ZrSeS (P3m1) by r²SCANh => formation enthalpy -1.73 eV per atom
AuCrF3 (P4/nmm) by r²SCAN+U (remark: the magnetic order is undecided) => net magnetization 0.00 μ_B/atom
Ni3Pd9B2 (#164), double counting: fixed, bands: pbesol, kelvin: 600 by PBEsol+DMFT at 600 K with a fixed double counting => percentage of magnetic-ion-derived states at the poorer edge of the DMFT gap Eg, reported as 0 if Eg is zero or set by a wide band 0.00 %
ZnInSbTe (#156) by DFT-r2SCAN => calculated bandgap energy 0.00 eV
V3W2B4C3 (#187) by DFT-r2SCAN => B0 331 GPa
ReIrAl4 (#65) by DFT-r2SCAN => formation enthalpy -0.65 eV per atom
SrSb2Te4 (P21/m), no spin by DFT-r2SCAN => theoretical density 5.37 g cm⁻³, E_coh 2.90 eV per atom
IrZn2Sb (R-3m) by r²SCAN+rVV10 => calculated bandgap energy 0.00 eV
Mn2B (#63) by DFT-r2SCAN => B0 129 GPa
CsIO3 (R3m), start: r²SCAN by GW (G0W0@r²SCAN) => calculated bandgap energy 5.62 eV [lab value: band gap 4.2 eV (powder)]
Al2RhSe5 (P21/c) by r²SCAN+rVV10 => formation enthalpy -0.66 eV per atom
TiMn2Rh (P4mm) by DFT-r2SCAN => largest local moment 3.91 μ_B, μ0M 0.01 T, absolute spin polarisation at the Fermi level 2 %
PdGeS3 (#12) by rev-vdW-DF2 => net magnetization 0.00 μ_B/atom
Cs2Se2O7(010) surface (#1) by DFT-r2SCAN => surface energy σ 0.12 J/m^2
ErCoGe (#62) by DFT-r2SCAN (remark: 4f moments left out) => largest local moment 1.21 μ_B, μ0M 0.00 T, absolute spin polarisation at the Fermi level 0.00 %, energy advantage of parallel spin alignment over the best alternative arrangement -68 meV per magnetic atom
Pd5Te (#12) by DFT-PBEsol => theoretical density 11.61 g cm⁻³, formation energy ΔEcp relative to the most competing phases 30 meV per atom, density of states at the Fermi level 0.82 per eV per atom
Ta3Si (Pnma) by DFT-r2SCAN => net magnetization 0.00 μ_B/atom
Na3AcBi2Se6 (#12) by DFT-HSE06 => calculated minimum direct band gap 2.82 eV
NdW2O7 (#63) by DFT-r2SCAN => atomic volume 12.6 Å³/atom
Cu4SnTe4 (#10) by r²SCAN+rVV10 => formation enthalpy -0.10 eV per atom
ZrV2O6 (#12) by r²SCAN+U => largest local moment 0.76 μ_B, μ0M 0.00 T, energy advantage of parallel spin alignment over the best alternative arrangement -11 meV per magnetic atom
Mg2Zr (I4/mmm) by DFT-r2SCAN => net magnetization 0.00 μ_B/atom
Sc3Se5 (C2/m) by r²SCAN+rVV10 => theoretical density 4.58 g cm⁻³, formation energy ΔEcp relative to the most competing phases 36 meV per atom, E_coh 5.09 eV per atom
Sc3HfIrPt3BiSb3 (R3m) by DFT-r2SCAN => B0 128 GPa